Calculated properties

According to HSE06, sodium gallate (Pna2_1) has a volume of 13.2 Å³ per atom. When it is measured, the volume is 13.12 Å³/atom (diffraction).
At the r²SCAN level, La3BiO6 (Pbca) (spin polarisation off) shows a volume of 18.2 Å³ per atom.
According to HSE06+D3, Cd2ZnO3 (P-3m1) has a volume of 11.6 Å³ per atom.
According to r²SCAN, Pd5Te2 (C2/m) has a volume of 17.5 Å³ per atom.
At the r2SCAN+rVV10 level, ordered Mg0.5Hg0.5Te (R3m) shows a volume of 34.0 Å³ per atom.
According to r²SCAN, Zr3InC (Pm-3m) has a volume of 19.1 Å³ per atom.
According to r²SCAN, D019 Fe3Ga has a volume of 12.1 Å³ per atom. In experiments on Fe3Ga (Pm-3m), the volume is 12.67 Å³/atom (diffraction).
According to PBEsol, MoZn3 (Pm-3m) has a volume of 13.8 Å³ per atom.
According to r2SCAN+rVV10, HgAs2 (P-3m1) has a volume of 26.9 Å³ per atom.
According to r2SCAN+rVV10, SnSe2 (I-42d) has a volume of 30.5 Å³ per atom. Measurements on SnSe2 (P-3m1) find a volume of 25.74 Å³/atom (diffraction).
According to r²SCAN, AuO (P21/c) has a volume of 14.8 Å³ per atom.
At the r²SCAN level, Rh5Sn (Cmmm) shows a volume of 14.7 Å³ per atom.
At the r2SCAN+rVV10 level, Ru2TaGe (I4/mmm) shows a volume of 14.6 Å³ per atom.
At the optB86b-vdW level, BeGeAs2 (I-42d) shows a volume of 19.9 Å³ per atom.
At the r²SCAN level, TiRh36Sn23 (R3) shows a volume of 17.7 Å³ per atom.
According to r²SCAN, FeCo6 (R-3) has a volume of 10.9 Å³ per atom.